With vdW-DF, we obtain for rhombohedral Co2CrSb2Ti (R3m, no. 160) (+0.5% uniaxial strain parallel to [11-20]) a N(E) within ~0.2 eV of EF of 0.517 states/eV per atom, a spin polarization near EF of 99.80 % and a largest local spin magnetic moment μ_spin of 2.462 μB.
With r²SCAN, we obtain for orthorhombic As2In3P (C222_1, no. 20) a V/N of 27.5 A^3/atom.
Calculations on tetragonal Hf2LaNaO6 (P4/mmm, no. 123) (at 9 GPa) with PBE yield a length of lattice vector a of 4.030 Å, a cell parameter along the c axis of 8.214 Å, a ρ of 7.654 g/cm^3 and a mean NN distance of 2.183 Å.
Calculations on trigonal tin dioxide (P-3m1, no. 164) with PBE+D3(BJ) yield a lowest ω_opt(Γ) (< 0 if imaginary) of 389.9 cm-1 and a direction-averaged optical dielectric constant of 4.055. When SnO2 (P42/mnm) is measured, the electronic permittivity is 4.05 (average over crystal directions).